Simulation summary

compound, symmetry, system, method, remark, E_form [eV per atom], experiment
chalcopyrite magnesium germanium arsenide, -, -, PET-MAD-S 1.6 (machine-learned potential), -, -0.35, -
AgCuCdSnS4, I-4, -, SG4, doubtful: it includes the strain energy of another functional's geometry, -0.33, -
HfBiSb, P4/nmm, 1 + 1 superlattice, rSCAN, doubtful: it includes the strain energy of another functional's geometry, -0.20, -
AgAsGa3PSe2, Pm, "m/n superlattice, m = 2, n = 2", HSE06, -, -0.52, -
ordered Ta1.5Nb1.5Te, R-3, "m/n superlattice, m = 2, n = 2", PBEsol, -, -0.11, -
GeIr, Pnma, -, vdW-DF, doubtful: it includes the strain energy of another functional's geometry, -0.12, formation enthalpy -66.2 kJ/mol (by direct synthesis calorimetry)
N3TaZn2, Cmc21, -, LDA, doubtful: it includes the strain energy of another functional's geometry, -0.97, -
Mg4PdPtCu6, R-3m, 2 + 2 superlattice, r2SCAN, -, -0.33, -
Ta5Cu, P4/mmm, -, r2SCAN, -, 0.06, -
Mn2ReTa4W, Pmm2, -, PBEsol, -, -0.23, -
BiCoGaInLa, Pmmm, "m/n superlattice, m = 1, n = 1", HSE06, -, -0.35, -
Si3Ta2, C2/m, -, RPA@r²SCAN, -, -0.26, -
Au2CdSc4Tl, P4/mmm, "m/n superlattice, m = 1, n = 1", PBEsol, -, -0.59, -
ordered Mg0.5Zn0.5S0.5Se0.25Te0.25, Pmm2, "m/n superlattice, m = 1, n = 1", AM05, -, -0.83, -
VCo3, Pm-3m, -, PBEsol, -, -0.22, -
AlCoCuRu, P4mm, -, PBEsol, -, -0.07, -
Fe3Ru, P63/mmc, -, RPA@r²SCAN, "doubtful: a missing or small moment may come from starting with too little spin, or none", 0.13, -
GaPd4ZnZr2, P-3m1, "m/n superlattice, m = 1, n = 1", PBEsol, -, -0.71, -
As2CoMo, P63/mmc, -, MACE-MPA-0 (machine-learned potential), -, -0.27, -
CoMnN2, P-4m2, "m/n superlattice, m = 2, n = 2", PBEsol, -, -0.29, -
ordered CaCd0.5Zn0.5SeS, Pmm2, "m/n superlattice, m = 1, n = 1", PET-MAD-S 1.6+D3(BJ) (machine-learned potential), -, -1.43, -
Ir5Ta3Ti3W, Cmmm, "m/n superlattice, m = 2, n = 2", BEEF-vdW, doubtful: it includes the strain energy of another functional's geometry, -0.57, -
cesium tin iodide, R3m, -, PET-OMat-S (machine-learned potential), -, -1.08, -
TaAs, I41md, -, PET-OMat-S (machine-learned potential), -, -0.53, -